crystal	space group	system	functional	result	lab value
Ti2SiGe	Pmmm	+1% biaxial strain in the (001) plane	PBE	longest distance from Ti to its first shell of neighbours 2.912 Å; strain normal to the (001) plane -1.246 %	-
orthorhombic Ge1 Ni1 Ru1 Si1	Pmn21, no. 31	under uniaxial strain of -1% in the [100] direction	MACE-MPA-0 (machine-learned potential)	volume 13.7 Å³/atom	-
monoclinic S5 Se1 Sn3	Cm, no. 8	-	PBE+D3(BJ)	volume 23.1 Å³/atom	-
trigonal selenium	P3221, no. 154	(0001)-plane biaxial strain: -1%	vdW-DF-cx	energy relative to the unstrained cell 0.637 meV/atom; mean in-plane stress, positive in tension -0.441 GPa	-
hexagonal Cr1 N2 W1	P-62m, no. 189	-	PBEsol	lattice constant a 4.834 Å; lattice constant c 5.429 Å; density 11.96 g/cm³; mean distance to the nearest neighbour 2.103 Å	-
TaZrSi2	R-3m	+2% biaxial strain in the (0001) plane, other dimensions held	WC	density of states at the Fermi level 0.609 states/eV per atom	-
cubic Ag3 In1	Pm-3m, no. 221	same cell size and shape as Mg3In	PBE	mean distance to the nearest neighbour 3.183 Å; mean distance from the Ag site to its 12 nearest neighbours 3.183 Å	-
trigonal ordered Mg0.5Cd0.5Te	P3m1, no. 156	P = 4 GPa	optB88-vdW	volume 32.3 Å³/atom	-
gray tin (tin)	-	-	LDA	Poisson's ratio (Hill average) 0.283; Vickers hardness (empirical estimate) 3.476 GPa; longitudinal speed of sound in a polycrystal 3.620 km/s; transverse speed of sound in a polycrystal 1.990 km/s; elastic Debye temperature 204.0 K	Debye temperature = 210 K (gray, calorimetric, low-temperature limit); Sn (I41/amd): Poisson's ratio = 0.36, Vickers hardness = 5 kgf/mm², transverse speed of sound = 1670 m/s, or 1.67 km/s (298 K, rolled); Sn (phase not stated): longitudinal speed of sound = 3.32 km/s (bulk (plate) velocity)
alpha-cesium monoantimonide	P212121, no. 19	-	PET-OMat-S (machine-learned potential)	volume 49.9 Å³/atom	volume = 46.16 Å³/atom (diffraction)
gold	-	-	LDA	volume 16.7 Å³/atom	volume = 16.88 Å³/atom (293 K, diffraction)
hexagonal cobalt(II) selenide	P63/mmc, no. 194	P = 8 GPa	PBEsol	lattice constant a 3.496 Å; lattice constant c 5.030 Å; density 8.603 g/cm³; mean distance to the nearest neighbour 2.378 Å; shortest distance from Se to its first shell of neighbours 2.378 Å; longest distance from Se to its first shell of neighbours 2.378 Å	CoSe (NiAs type, P63/mmc) at ambient pressure: density = 7.65 g/cm³; CoSe (freboldite, P63/mmc) at ambient pressure: a = 3.61, c = 5.28 Å